{"compound": "Mg2Zn3O5", "space_group": "R-3m", "method": "PBE", "length of lattice vector a [angstrom]": 3.045, "unit-cell parameter c [angstrom]": 37.12}
{"compound": "HfTiO4", "space_group": "Pmc21", "method": "PBEsol", "length of lattice vector a [angstrom]": 3.849, "b-axis lattice constant [angstrom]": 9.296, "unit-cell parameter c [angstrom]": 6.130, "mass per unit volume [g/cm^3]": 4.396, "mean nearest-neighbour distance [angstrom]": 1.891, "average distance d_avg from Hf to the 5 nearest atoms [angstrom]": 2.004, "experimental value": "HfTiO4 (Pbcn): density = 7.21 g/cm³"}
{"compound": "TiMoS2Se2", "space_group": "P3m1", "method": "PBE+D3(BJ)", "length of lattice vector a [angstrom]": 3.285, "unit-cell parameter c [angstrom]": 12.19}
{"compound": "rock-salt TiN", "space_group": "Fm-3m", "system": "O substituting for N, 1 in 16", "method": "PBE", "length of lattice vector a [angstrom]": 4.254, "average distance from the impurity site to the 6 nearest atoms [angstrom]": 2.227, "volume change per atom [%]": 0.380}
{"compound": "CuAu-ordered InGaSb2", "system": "Al_Ga center, 1/8 substitution", "method": "PBEsol", "length of lattice vector a [angstrom]": 4.462, "unit-cell parameter c [angstrom]": 6.349, "average distance from the impurity site to the 4 nearest atoms [angstrom]": 2.690, "volume change per atom [%]": 0.173}
{"compound": "In3GaSe4", "space_group": "P3m1", "system": "Pb_In center (site 1 of 3), x_Pb = 8.33%", "method": "PBE+D3(BJ)", "length of lattice vector a [angstrom]": 3.984, "unit-cell parameter c [angstrom]": 16.68, "average distance from the impurity site to the 4 nearest atoms [angstrom]": 2.851, "volume change per atom [%]": 1.623}
{"compound": "HfSeTe", "system": "S_Se center in a sheet, 1/12 substitution", "method": "PBEsol", "length of lattice vector a [angstrom]": 3.790, "thickness between the outermost atoms [angstrom]": 3.366, "average distance from the impurity site to the 3 nearest atoms [angstrom]": 2.511, "per-atom area change ΔA/A_0 [%]": -0.271}
{"compound": "W4SSe7", "space_group": "P3m1", "system": "Mo_W center (site 3 of 4), 1/12 substitution", "method": "PBE+D3(BJ)", "length of lattice vector a [angstrom]": 3.264, "unit-cell parameter c [angstrom]": 25.41, "average distance from the impurity site to the 6 nearest atoms [angstrom]": 2.481, "volume change per atom [%]": -0.029}
{"compound": "ScAlN2", "space_group": "P4/mmm", "system": "+2% biaxial strain in the (001) plane", "method": "PBE", "length of lattice vector a [angstrom]": 3.124, "unit-cell parameter c [angstrom]": 4.293}
{"compound": "WN2", "space_group": "Fd-3m", "system": "O substituting for N, 1 in 16", "method": "PBE", "length of lattice vector a [angstrom]": 8.581, "average distance from the impurity site to the 2 nearest atoms [angstrom]": 1.894, "volume change per atom [%]": 0.184}
{"compound": "delafossite silver chromite", "space_group": "R-3m", "method": "PBE", "remark": "not the ground state", "length of lattice vector a [angstrom]": 3.020, "unit-cell parameter c [angstrom]": 18.70, "mass per unit volume [g/cm^3]": 6.474, "mean nearest-neighbour distance [angstrom]": 2.035, "minimum distance between any two atoms [angstrom]": 2.005, "experimental value": "a = 2.984, c = 18.511 Å, density = 6.63 g/cm³ (delafossite type)"}
{"compound": "Pt2Al3", "space_group": "P-3m1", "system": "Pd_Pt center, 1/12 substitution", "method": "PBEsol", "length of lattice vector a [angstrom]": 4.200, "unit-cell parameter c [angstrom]": 5.190, "average distance from the impurity site to the 11 nearest atoms [angstrom]": 2.691, "volume change per atom [%]": -0.039}
{"compound": "Ga4SbP3", "space_group": "P-43m", "system": "Se substituting for P, 1 in 12", "method": "PBE", "length of lattice vector a [angstrom]": 5.720, "average distance from the impurity site to the 4 nearest atoms [angstrom]": 2.613, "volume change per atom [%]": 1.883}
{"compound": "HfSiC2", "space_group": "Cm", "system": "Al_Si center (site 1 of 4), 1/12 substitution", "method": "PBEsol", "length of lattice vector a [angstrom]": 5.735, "b-axis lattice constant [angstrom]": 3.311, "unit-cell parameter c [angstrom]": 22.14, "average distance from the impurity site to the 4 nearest atoms [angstrom]": 2.069, "volume change per atom [%]": 0.422}
{"compound": "HfNiSi", "space_group": "I-4m2", "system": "Ge substituting for Si, under -0.75% of biaxial strain in the (001) plane (on the ordered crystal's own axes), 1 in 8", "method": "PBE", "length of lattice vector a [angstrom]": 4.059, "unit-cell parameter c [angstrom]": 5.832, "average distance from the impurity site to the 4 nearest atoms [angstrom]": 2.526, "volume change per atom [%]": 0.280}
{"compound": "GaAl4As5", "space_group": "Cm", "method": "r2SCAN", "length of lattice vector a [angstrom]": 13.31, "b-axis lattice constant [angstrom]": 4.017, "unit-cell parameter c [angstrom]": 9.829, "mass per unit volume [g/cm^3]": 4.011, "mean nearest-neighbour distance [angstrom]": 2.457, "conventional-cell β [°]": 119.5}
{"compound": "Cs2FCl", "space_group": "R-3m", "system": "Ba_Cs center, at a (0001) biaxial strain of -1.2% (ordered structure's axes), site fraction 1/14", "method": "PBEsol", "length of lattice vector a [angstrom]": 4.427, "unit-cell parameter c [angstrom]": 22.67, "average distance from the impurity site to the 6 nearest atoms [angstrom]": 2.845, "volume change per atom [%]": -0.665}
{"compound": "Bi2Sb2S3Te3", "space_group": "Cm", "method": "PBE+D3(BJ)", "length of lattice vector a [angstrom]": 7.170, "b-axis lattice constant [angstrom]": 4.131, "unit-cell parameter c [angstrom]": 19.17}
{"compound": "MoWO6", "space_group": "P4mm", "system": "Nb_Mo center, 1/4 substitution", "method": "PBE", "length of lattice vector a [angstrom]": 5.354, "unit-cell parameter c [angstrom]": 4.075, "average distance from the impurity site to the 5 nearest atoms [angstrom]": 1.937, "volume change per atom [%]": 1.049}
{"compound": "ZnNi3O4", "space_group": "R-3m", "system": "Al_Ni center, 1/12 substitution", "method": "PBEsol", "length of lattice vector a [angstrom]": 5.888, "unit-cell parameter c [angstrom]": 7.193, "average distance from the impurity site to the 6 nearest atoms [angstrom]": 1.940, "volume change per atom [%]": 0.298}
{"compound": "Li2AgF5", "space_group": "Cmcm", "method": "PBE", "length of lattice vector a [angstrom]": 4.637, "b-axis lattice constant [angstrom]": 10.29, "unit-cell parameter c [angstrom]": 9.707, "mass per unit volume [g/cm^3]": 3.108, "mean nearest-neighbour distance [angstrom]": 1.898, "average distance d_avg from Ag to the 4 nearest atoms [angstrom]": 1.967}
{"compound": "LiHS", "space_group": "Pmc21", "method": "PBEsol", "length of lattice vector a [angstrom]": 6.109, "b-axis lattice constant [angstrom]": 3.865, "unit-cell parameter c [angstrom]": 7.725, "experimental value": "a = 6.149, b = 3.938, c = 7.834 Å (diffraction, on the paper's own axes)"}
{"compound": "Cd4Se2STe", "space_group": "Pmm2", "system": "P_Se center, x_P = 12.5%", "method": "r2SCAN", "length of lattice vector a [angstrom]": 4.329, "b-axis lattice constant [angstrom]": 8.745, "unit-cell parameter c [angstrom]": 6.161, "average distance from the impurity site to the 4 nearest atoms [angstrom]": 2.502, "volume change per atom [%]": -0.901}
{"compound": "face-centered cubic lithium", "method": "PBEsol", "length of lattice vector a [angstrom]": 4.335, "mass per unit volume [g/cm^3]": 0.566, "mean nearest-neighbour distance [angstrom]": 3.066, "minimum distance between any two atoms [angstrom]": 3.066, "experimental value": "a = 4.379 Å (β, fcc, low-temperature form), density = 0.5445 g/cm³ (ccp, 78 K)"}
{"compound": "Ta2AsP", "space_group": "Imm2", "system": "Si_P center, 11.1% Si doping, -1% biaxial strain in the (001) plane ({001} in the parent tetragonal cell)", "method": "PBE", "length of lattice vector a [angstrom]": 3.346, "b-axis lattice constant [angstrom]": 3.386, "unit-cell parameter c [angstrom]": 11.72, "average distance from the impurity site to the 6 nearest atoms [angstrom]": 2.571, "volume change per atom [%]": 0.102}
{"compound": "cubic zirconium carbide", "method": "PBE", "length of lattice vector a [angstrom]": 4.708, "experimental value": "a = 4.698 Å (cubic)"}
{"compound": "PtPdZn2", "space_group": "Cmcm", "method": "PBEsol", "length of lattice vector a [angstrom]": 6.765, "b-axis lattice constant [angstrom]": 8.097, "unit-cell parameter c [angstrom]": 4.038, "mass per unit volume [g/cm^3]": 12.98, "mean nearest-neighbour distance [angstrom]": 2.629, "minimum distance between any two atoms [angstrom]": 2.629}
{"compound": "ZrTiN2", "space_group": "P3m1", "system": "Nb substituting for Zr, 1 in 9", "method": "PBEsol", "length of lattice vector a [angstrom]": 3.035, "unit-cell parameter c [angstrom]": 5.251, "average distance from the impurity site to the 6 nearest atoms [angstrom]": 2.192, "volume change per atom [%]": -0.720}
{"compound": "smithsonite (zinc carbonate)", "system": "Sb_Zn center, 1/8 substitution", "method": "PBE", "length of lattice vector a [angstrom]": 4.745, "unit-cell parameter c [angstrom]": 15.95, "average distance from the impurity site to the 6 nearest atoms [angstrom]": 2.428, "volume change per atom [%]": 5.829}
{"compound": "HfZrN2", "space_group": "P4/mmm", "system": "Ta_Zr center, doped at 1 in 8, biaxially strained by -0.8% in the (001) plane", "method": "PBEsol", "length of lattice vector a [angstrom]": 3.173, "unit-cell parameter c [angstrom]": 4.521, "average distance from the impurity site to the 6 nearest atoms [angstrom]": 2.220, "volume change per atom [%]": -0.419}
{"compound": "rhombohedral barium titanate", "space_group": "R3m", "system": "N_O center, x_N = 8.33%", "method": "PBEsol", "length of lattice vector a [angstrom]": 5.662, "unit-cell parameter c [angstrom]": 6.962, "mean distance between the dopant and the closest atom [angstrom]": 2.004, "volume change per atom [%]": 0.728}
{"compound": "NbWS2Se2", "space_group": "P-6m2", "system": "Sb_W center, x_Sb = 11.1%", "method": "PBE+D3(BJ)", "length of lattice vector a [angstrom]": 3.317, "unit-cell parameter c [angstrom]": 12.21, "average distance from the impurity site to the 6 nearest atoms [angstrom]": 2.686, "volume change per atom [%]": 1.149}